DFT results

## Ge2Si (space group P-1), neutral Si vacancy (next to 4 Ge), 24-atom cell, Ge-rich
PBE results
defect formation enthalpy ΔHf: 2.11 eV

## PbCaTe2 (space group P4/mmm, tetragonal), neutral tellurium vacancy defect (next to 4 Ca and 2 Pb), supercell size: 32 atoms
HSE06 results
remark: doubtful
computed max. energy gap near EF: 0.800 eV

## Fe3Cr3Ge2 (space group P-6m2, hexagonal)
PBE results
cell length a: 5.113 Å
c-axis lattice parameter: 4.269 Å

## Ga2TeSe (space group R3m, rhombohedral), two-dimensional structure, 4-layer slab
HSE06@PBE results
computed direct band gap: 0.935 eV
observed: GaTe0.5Se0.5 (alloy, monoclinic, C2/m): band gap = 1.8 eV (nanostructure, photoluminescence)

## L12 PtNi3 (space group Pm-3m)
PBEsol results
net magnetic moment μ: 0.59 μB per atom
observed: saturation moment per atom = 0.38 μB (Cu3Au type (L1_2), ordered, annealed, ordered; extrapolated to 0 K)

## In3AlP2AsSb (space group Pm, monoclinic)
PET-OMat-S+D3(BJ) (machine-learned potential) results
mean atomic volume: 27.0 Å3/atom

## w-BN (space group P63mc, hexagonal)
PET-OMat-S (machine-learned potential) results
enthalpy of formation: -1.24 eV per atom
observed: formation enthalpy = -263.2 kJ/mol (powder, 298.15 K, fluorine bomb calorimetry)

## SnZrS4 (space group Imma, orthorhombic), (110) face, film thickness 5.1 Å
PBE results
valence band maximum below the vacuum level: 5.96 eV

## Ga4SeS3 (space group P3m1, trigonal), gallium-site silicon (site 3 of 4), 1 out of 16
PBE+D3(BJ) results
remark: doubtful
cell spin magnetic moment: 0.333 Bohr magnetons
largest atomic spin magnetic moment: 0.025 Bohr magnetons

## CSi3 (space group P3m1), (11-20) surface, 10.1 Å film
LDA results
mean density of states in a window of roughly ±0.2 eV centred on EF: 0.168 states/eV per atom

## ZrHfSi2, thin film exposing the (100) face, ~11 Å thick, indexed on the ordered crystal's axes, outermost Zr replaced by Sc
PBEsol results
mean density of states in a window of roughly ±0.2 eV centred on EF: 0.468 states/eV per atom

## InGaAs2, (100) film, about 12 Å thick ({11-20} on the underlying hexagonal axes), with Sb for the outermost As
r2SCAN results
CBM depth below vacuum: 3.78 eV

## C15 Mo2Hf, molybdenum-site titanium, 1 out of 16
PET-OMat-S (machine-learned potential) results
energy of substitution: 0.01 eV

## Al3Sb2P (space group Cmc21, orthorhombic), (110) face, film thickness 12.5 Å
PBE results
remark: doubtful: it includes the strain energy of another functional's geometry
E_surf: 0.58 J/m²

## ZnMgO2 (space group P3m1, trigonal), (11-20) face, film thickness 4.9 Å
MACE-MPA-0 (machine-learned potential) results
E_surf: 1.17 J/m²

## Sn2SiGe3 (space group P3m1), Ga substituting for Sn (next to 4 Ge), 1 in 8
PBE results
mean density of states in a window of roughly ±0.4 eV centred on EF: 0.133 states/eV per atom

## D022 Al3V, (100) face, film thickness 9.4 Å
PBE results
work function: 4.40 eV

## In4Tl4ICl3Br4 (space group I4mm, tetragonal)
PBE results
hole eff. mass (directional harmonic avg.): 0.451 mₑ

## GaInS2 (space group P-3m1, trigonal), two-dimensional structure, 1 ML
LDA results
remark: doubtful
CBM depth below vacuum: 4.87 eV

## CoNiCuAl3 (space group Amm2)
PBEsol results
enthalpy of formation: -0.51 eV per atom

## NbVO4 (space group I-4m2, tetragonal), (100) face, film thickness 3.9 Å
PBEsol results
work function: 4.59 eV

## Mo2S3Se (space group P3m1, trigonal), neutral molybdenum-on-sulfur antisite (site 3 of 3), 24-atom supercell, elemental reference states
PBEsol results
remark: doubtful: it includes the strain energy of another functional's geometry
defect formation enthalpy ΔHf: 5.37 eV

## FeMgClI2Br, two-dimensional structure
LAK results
remark: doubtful
valence band maximum below the vacuum level: 5.36 eV

## chalcopyrite MgSiN2 (space group I-42d), (110) surface, 9.8 Å film
PBE results
mean NN distance: 1.806 Å
slab thickness between the outermost nuclei: 8.567 Å
minimum atomic pair distance r_min: 1.645 Å

## Ni2CoSi6 (space group Immm, orthorhombic)
PBE results
enthalpy of formation: -0.41 eV per atom

## InTi (space group P4/mmm, tetragonal), (110) face, film thickness 6.3 Å
PBEsol results
mean density of states in a window of roughly ±0.2 eV centred on EF: 1.448 states/eV per atom

## Al6NbTa (space group C2/m, monoclinic), (010) face, film thickness 7.7 Å
optB88-vdW results
mean density of states in a window of roughly ±0.2 eV centred on EF: 0.599 states/eV per atom

## zinc blende AlP
LAK results
mean atomic volume: 20.8 Å3/atom

## NbTiZrN3 (space group Imm2, orthorhombic), neutral nitrogen vacancy defect (site 1 of 3), 30-atom supercell, elemental reference states
PBEsol results
defect formation enthalpy ΔHf: 2.69 eV

## Be4Mg2P3N (space group Cm, monoclinic), (010) face, film thickness 5.3 Å
HSE06@PBE results
computed Eg: 1.48 eV

## Pb2SnSeTe2 (space group P-3m1, trigonal), (10-10) face, film thickness 3.8 Å
PBEsol results
E_surf: 0.55 J/m²

## TaNaO3 (space group R3c, rhombohedral)
PBE results
computed Eg: 2.71 eV
observed: TaNaO3 (perovskite): band gap = 4.0 eV (undoped photocatalyst)